First-principles data

La₂Cu₂GeSn (space group P6̄m2, #187) was studied in DFT (LDA) (remark: doubtful: it includes the strain energy of another functional's geometry), where its formation energy per atom equals -0.6 eV atom⁻¹.

A (110)-oriented surface of Ti₂Ru₃Ga (space group P4/mmm, #123) (film thickness 8.6 Å) was studied in DFT (r2SCAN), where its work function equals 4.6 eV.

Within r2SCAN+D3(BJ)-ATM+SOC, a neutral Pd monovacancy (V_Pd) (5-fold site) in La₂Pd₃AuAs₄ (space group P4̄m2, #115) (30-atom supercell, referenced to the pure elements) (remark: doubtful: it includes the strain energy of another functional's geometry) is found to have a formation enthalpy of 1.4 eV.

A (110)-oriented surface of Mo₄Cr (space group I4/m, #87) (film thickness 14.6 Å) was studied in PET-OMat-S (machine-learned potential), where its surface energy equals 3.0 J/m2.

Within DFT (r2SCAN), the (100) surface of HfPt2Cu (space group Pmmn) (9.1 Å film) is found to have a work function of 4.8 eV.

The (10-10) surface of Ti2CoGa3 (space group P63/mmc) (8.7 Å film) was studied in DFT (r2SCAN), where its net magnetization equals 0.5 μ_B/atom.

Within DFT (PBEsol), Ni substituting for Zn (site 2 of 3) in Ba2Zn4AlSn3 (space group C222) (1 in 12) is found to have a substitution energy of 0.3 eV.

Within r2SCAN+rVV10, Hf substituting for Sn (6-fold site) in Sn3O4 (space group P21/c) (1 in 12) (remark: doubtful) is found to have a substitution energy of -5.4 eV.

Cu2HfS3 (space group P21/m) was studied in MS2 (remark: doubtful), where its me* equals 1.00 m₀.

A neutral Ag self-interstitial (Agᵢ) in RuAgF₆ (space group R3̄, #148) (32-atom supercell) was studied in TASK, where its total magnetic moment per cell equals 11 Bohr magnetons and its highest spin moment of any atom equals 2.091 Bohr magnetons.

A neutral Co antisite on the Mg site (Co_Mg) in MgTi₂Ir₂Co₂Al (space group P4̄m2, #115) (32-atom supercell) was studied in DFT (r2SCAN), where its mean radial displacement of the defect's first coordination shell (positive outward) equals -0.032 Å and its largest displacement of a host atom equals 0.049 Å.

An ultrathin sheet of silicon monotelluride (space group Cmc2₁, #36) (1L) was studied in HISS+SOC, where its computed direct gap Eg,dir equals 1.425 eV.

A Zn dopant on a Cu site (Zn_Cu) in TiCoNiCu (space group Pmmm, #47) (1 of 8 replaced) was studied in DFT (PBEsol), where its near-Fermi-level density of states (DOS, window half-width ≈ 0.4 eV) equals 0.576 states/eV per atom.

Within DFT (r2SCAN), a (110)-oriented surface of Ti₅In₄Ga (space group P4/mmm, #123) (film thickness 8.3 Å) is found to have a mean NN distance of 2.853 Å, a film thickness t from the outermost nuclear positions of 6.658 Å and a minimum nearest-neighbour distance of 2.672 Å.

A Ge dopant on a Sn site (Ge_Sn) in MgGa₂SnN₄ (space group I4̄2m, #121) (1 of 4 replaced) was studied in DFT (r2SCAN), where its lattice parameter along the a axis equals 4.632 Å, its length of lattice vector c equals 9.203 Å, its average distance from the dopant site to its 4 nearest neighbors equals 1.888 Å and its volumetric strain based on volume per atom equals -2.093 %.

ThNCl (space group P4/nmm) was studied in optPBE-vdW, where its formation energy per atom equals -2.4 eV atom⁻¹.

Hf₂Cu₂SnSiAsP (space group I2₁2₁2₁, #24) was studied in hybrid DFT (HSE06) (remark: doubtful: it includes the strain energy of another functional's geometry), where its ΔH_mix relative to Hf₂Cu₂SnSiAs₂ (P4̄m2) and Hf₂Cu₂SnSiP₂ (P4̄m2) equals 5.106 meV atom⁻¹.

Within DFT (PBEsol), a (100)-oriented surface of SrCo₂Ga₂ (space group I4/mmm, #139) (film thickness 4.1 Å) is found to have a net magnetization of 0.4 μ_B/atom.

BaCa₃Sb₂O (space group I4mm, #107) was studied in DFT (PBEsol), where its elastic tensor component C33 equals 47.77 GPa, its elastic tensor component C44 equals 20.94 GPa, its maximum phonon frequency at Γ (simulation cell) equals 318.1 cm^-1, its VRH Poisson's ratio equals 0.237, its polycrystalline longitudinal sound velocity equals 4.128 km s⁻¹ and its aggregate shear-wave velocity VS equals 2.422 km s⁻¹.

Within DFT (r2SCAN), a (100)-oriented surface of CoAgAl₂ (space group I4̄m2, #119) (film thickness 9.1 Å) is found to have a surface energy of 1.7 J/m2.

A (010)-oriented surface of La₆NSe₃S₂ (space group C2/m, #12) (film thickness 6.1 Å) was studied in BEEF-vdW (remark: doubtful: it includes the strain energy of another functional's geometry), where its surface energy equals 0.9 J/m2.

The (001) surface of Y2C (space group Fd-3m) (7.7 Å film) was studied in MS0, where its work function equals 2.8 eV. Experiment gives Y2C (R-3m) a work function of 2.9 eV (polycrystal, photoelectron spectroscopy).

Within r2SCAN+SOC, a Ga dopant on an As site (Ga_As) in CaNi₂SiAs (space group I4mm, #107) (1 of 5 replaced) is found to have a near-Fermi-level density of states (DOS, window half-width ≈ 0.4 eV) of 0.582 states/eV per atom.

Y3As2Bi (space group P-3m1) was studied in DFT (PBEsol), where its K0 equals 75 GPa.

Within DFT (r2SCAN), a (001)-oriented film of Y₅AuTe₄ (thickness t ≈ 9 Å (ordered-cell indices), In substitution at the outermost Y sites) is found to have a work function of 4.0 eV.

A (100)-oriented surface of NbNiSi (space group P4/nmm, #129) (film thickness 7.1 Å) was studied in DFT (PBEsol), where its work function equals 4.4 eV.

Within PBEsol+DMFT, TaCrB₂ (space group Pm, #6) is found to have a computed energy gap of 0.0 eV.

A Cd dopant on an Ir site (Cd_Ir) in IrAl₃ (space group P6₃/mmc, #194) (5.56% Cd substitution) was studied in DFT (r2SCAN) (remark: doubtful: the cells may differ in a second way, such as a distortion that only some of them made, so their differences needn't come from the stated change), where its near-Fermi-level density of states (DOS, window half-width ≈ 0.4 eV) equals 0.161 states/eV per atom.

Within DFT (LDA), an ultrathin sheet of Pt₂Se₃Te (space group C2/m, #12) (2-layer-thick film) is found to have a conduction band minimum below the vacuum level of 4.8 eV.

Within DFT (PBEsol), a Cd dopant on an Au site (Cd_Au) (4-fold site) in BaAu₂GaAl (space group Cmme, #67) (1 of 12 replaced) is found to have a near-Fermi-level density of states (DOS, window half-width ≈ 0.4 eV) of 0.550 states/eV per atom.

Within DFT (r2SCAN), Mn substituting for Ni in RhPt9Ni2 (space group P4/mmm) (1 in 8) is found to have a lattice parameter along the a axis of 3.877 Å, a length of lattice vector c of 11.64 Å, an average distance from the dopant site to its 12 nearest neighbors of 2.743 Å and a volumetric strain based on volume per atom of 0.404 %.

Within DFT (PBEsol), a Nb dopant on a Zn site (Nb_Zn) (site 2 of 2) in trizinc divanadate (space group Cmce, #64) (1 of 6 replaced) is found to have a total magnetic moment per cell of 3 Bohr magnetons and a highest spin moment of any atom of 0.537 Bohr magnetons.